First-principles data

Q: What does GGA-PBEsol give for WAlS4 (P21/c)?
A: The cell volume per atom is 17.7 A^3/atom.

Task: estimate the LDA result for Mg3Cu3In (R-3m).
Answer: cell volume per atom 16.5 A^3/atom

Q: What does HSE give for ScCdPt4 (F-43m)?
A: The cell volume per atom is 17.3 A^3/atom.

Q: What does r²SCAN give for Cd2ZnSTe2 (Cm)?
A: The cell volume per atom is 29.4 A^3/atom.

Task: estimate the r2SCAN+rVV10 result for MnCo7 (Fm-3m).
Answer: cell volume per atom 11.1 A^3/atom

Task: estimate the GGA-PBEsol result for wurtzite CdSe (P63mc) (-0.5% biaxial strain in the (10-10) plane).
Answer: cell volume per atom 28.1 A^3/atom
Experiment gives unstrained CdSe (P63mc) a volume of 28.05 Å³/atom (diffraction).

Q: What does r2SCAN+SOC give for Ti3TaAl2N2 (P3m1)?
A: The cell volume per atom is 13.2 A^3/atom.

Q: What does WC give for SrCa4Mg (P4/mmm)?
A: The cell volume per atom is 39.2 A^3/atom.

Task: estimate the r2SCAN+D3(BJ) result for HgBr2 (mercury(II) bromide) (Cmc21).
Answer: cell volume per atom 32.3 A^3/atom
In experiments on it, the volume is 32.73 Å³/atom (diffraction).

Q: What does r²SCAN give for Li2ZnSiS4 (I-4)?
A: The cell volume per atom is 19.4 A^3/atom.

Q: What does HSE give for L12 NbRu3?
A: The cell volume per atom is 14.2 A^3/atom.

Task: estimate the HSE result for BeCd2ZnTe4 (R3m) (+3% biaxial strain in the (0001) plane).
Answer: cell volume per atom 31.6 A^3/atom

Task: estimate the GGA-PBEsol result for half-Heusler MgAuSn (F-43m).
Answer: cell volume per atom 22.0 A^3/atom
Experiment gives MgAuSn (F-43m) a volume of 21.95 Å³/atom (diffraction).

Task: estimate the PBEsol+D3(BJ) result for ordered Cd0.5Zn0.5Te (P3m1).
Answer: cell volume per atom 29.8 A^3/atom

Q: What does N12 give for MnRu2Ga (R-3m)?
A: The cell volume per atom is 13.0 A^3/atom.

Task: estimate the GGA-PBEsol result for MgSnO3 (magnesium metastannate) (P21/m) (ε_[010] = -0.8%, uniaxial).
Answer: cell volume per atom 13.1 A^3/atom

Task: estimate the r2SCAN+SOC result for BeHg4Te5 (I-4).
Answer: cell volume per atom 32.1 A^3/atom

Q: What does GGA-PBEsol give for MoSi2-type Ti2Pd (I4/mmm)?
A: The cell volume per atom is 15.5 A^3/atom.
As measured, it has a volume of 16.00 Å³/atom (diffraction).

Task: estimate the LDA result for HfPdAgSn (F-43m).
Answer: cell volume per atom 17.6 A^3/atom

Q: What does r²SCAN give for ordered Sn0.2Ge0.8 (Imma) (biaxial ε_∥ = -1.2%, (100) plane)?
A: The cell volume per atom is 24.8 A^3/atom.

Q: What does vdW-DF3-opt2 give for InGa3As4 (Pmm2) (+0.5% biaxial strain in the (010) plane)?
A: The cell volume per atom is 24.4 A^3/atom.

Task: estimate the r2SCAN+SOC result for TiMo2GaC2 (P63/mmc).
Answer: cell volume per atom 12.0 A^3/atom

Task: estimate the r²SCAN result for SrAl2Se4 (P4/nbm).
Answer: cell volume per atom 27.0 A^3/atom

Q: What does PET-OMat-S (machine-learned potential) give for P2S2Se (Immm)?
A: The cell volume per atom is 19.0 A^3/atom.

Q: What does GGA-PBEsol give for PdNiO2 (R-3m) (-0.5% biaxial strain in the (0001) plane)?
A: The cell volume per atom is 10.4 A^3/atom.

Task: estimate the rVV10 result for PbSnO3 (lead metastannate) (C2/m).
Answer: cell volume per atom 16.0 A^3/atom
Measurements on PbSnO3 (Fd-3m) find a volume of 15.39 Å³/atom (diffraction).

Q: What does PET-OMat-S (machine-learned potential) give for titanium aluminium carbide 312 MAX phase?
A: The cell volume per atom is 12.8 A^3/atom.

Task: estimate the PET-MAD-S 1.6 (machine-learned potential) result for Pb3SnS4 (R-3m) (under an applied pressure of 4 GPa).
Answer: cell volume per atom 24.7 A^3/atom

Q: What does r2SCAN+SOC give for CaPdF5 (C2/c)?
A: The cell volume per atom is 15.3 A^3/atom.

Task: estimate the PET-MAD-S 1.6 (machine-learned potential) result for NbRh2Zn (Fmmm) (remark: doubtful: it relaxed to a cell whose proportions differ from the given one's by over 8%).
Answer: cell volume per atom 14.7 A^3/atom

Task: estimate the rSCAN result for Al4P2AsSb (Amm2).
Answer: cell volume per atom 23.1 A^3/atom

Task: estimate the GGA-PBEsol result for ScTa2Ga4 (I4/mmm).
Answer: cell volume per atom 16.8 A^3/atom